Tl2SrO4 (Pnma): calculated and measured properties

### Volume
| source | value | notes |
|---|---|---|
| r2SCAN meta-GGA | 14.52 Å³/atom | calculated |
| r2SCAN+rVV10 | 14.36 Å³/atom | calculated |
| HSE06 hybrid DFT | 14.36 Å³/atom | calculated |
| measured | 14.27 Å³/atom | diffraction |